Calculated properties

When hexagonal Na2O2 (space group P-62m) is calculated with HSE06+D3, the lattice constant a is 6.064 Å and the lattice constant c is 4.364 Å. Measurements on it find a = 6.22, c = 4.47 Å (hexagonal).

When monoclinic Li2In2GeS6 (space group Cc) (structure from r2SCAN relaxation) is calculated with G0W0 from HSE06, the calculated least direct gap is 3.96 eV. Measurements on it find a band gap of 3.45 eV (powder).

When MgO (space group Fm-3m) is calculated with MS2, the TO phonon at Γ is 399 cm⁻¹. Experiment gives it a zone-centre TO phonon of 12.05 THz.

We ran revPBE on ulexite (NaCaB5O6(OH)6·5H2O) and found that its calculated least direct gap is 5.06 eV.